Simulation summary

According to PET-MAD-S 1.6+D3(BJ) (machine-learned potential), trigonal Te (remark: without LO-TO splitting) has a top zone-centre optical mode of 136 cm⁻¹. Experimentally, it has a highest zone-centre phonon of 142 cm⁻¹ (crystalline tellurium, Raman scattering). According to PBEsol+D3(BJ), Ga2AlAs3 [P3m1] (under biaxial strain of +3% in the (0001) plane) (remark: without LO-TO splitting) has a top zone-centre optical mode of 366 cm⁻¹. According to PET-OMAD-S (machine-learned potential), YIn2AlN4 [I-4m2] (remark: without LO-TO splitting) has a top zone-centre optical mode of 569 cm⁻¹. According to LDA, ordered Sn0.75Si0.25C [P-43m] (remark: without LO-TO splitting) has a top zone-centre optical mode of 706 cm⁻¹. According to CHGNet 0.3.0 (machine-learned potential), a two-dimensional (2D) nanosheet of Sb2Te3 (remark: without LO-TO splitting) has a top zone-centre optical mode of 116 cm⁻¹. According to PET-OMat-S (machine-learned potential), IrSn2 [Fm-3m] (remark: without LO-TO splitting) has a top zone-centre optical mode of 139 cm⁻¹. According to GFN1-xTB (tight binding), MgAg6Cl8 [Fm-3m] (remark: without LO-TO splitting) has a top zone-centre optical mode of 240 cm⁻¹. At the PBE+D3 level, KF [Fm-3m] (remark: without LO-TO splitting) shows a top zone-centre optical mode of 176 cm⁻¹. Experimentally, it has a highest zone-centre phonon of 185.8 cm⁻¹. At the PBE level, GaAl2N2As [Imm2] (remark: without LO-TO splitting) shows a top zone-centre optical mode of 639 cm⁻¹. At the GFN1-xTB (tight binding) level, Ga5AlP4As2 [Cm] (remark: without LO-TO splitting) shows a top zone-centre optical mode of 377 cm⁻¹. According to LDA, GaBNSb [P-6m2] (remark: without LO-TO splitting) has a top zone-centre optical mode of 911 cm⁻¹. At the PET-MAD-S 1.6+D3(BJ) (machine-learned potential) level, Ca2SrSnF8 [P4mm] (remark: without LO-TO splitting) shows a top zone-centre optical mode of 515 cm⁻¹. At the LDA level, HfGeO4 [Cmmm] (-1.5% biaxial strain in the (001) plane) (remark: without LO-TO splitting) shows a top zone-centre optical mode of 852 cm⁻¹. At the PBE level, GaBP2 [P3m1] ([0001] axis strained by +2%, remaining dimensions unchanged) (remark: without LO-TO splitting) shows a top zone-centre optical mode of 668 cm⁻¹. According to MACE-MPA-0 (machine-learned potential), CaMgCuO3 [Imm2] (remark: without LO-TO splitting) has a top zone-centre optical mode of 668 cm⁻¹. At the PBE level, Al2CS [R3m] (+1% strain applied along the [1-100] axis) (remark: without LO-TO splitting) shows a top zone-centre optical mode of 718 cm⁻¹.